1. Cd2HgTe3 [I-4m2]: PET-OMAD-S+D3(BJ) (machine-learned potential) volume per atom 33.1 Å³/atom
2. Sn₄As₃ [R3̄m]: MACE-MPA-0 (machine-learned potential) volume per atom 25.6 Å³/atom; vs experiment: volume 24.76 Å³/atom (diffraction)
3. corundum-type In2O3 [R-3c]: DFT-r2SCAN volume per atom 12.8 Å³/atom; vs experiment: volume 12.61 Å³/atom (diffraction)
4. Sn2Ge2Te3Se [Cm]: MACE-MPA-0 (machine-learned potential) volume per atom 29.7 Å³/atom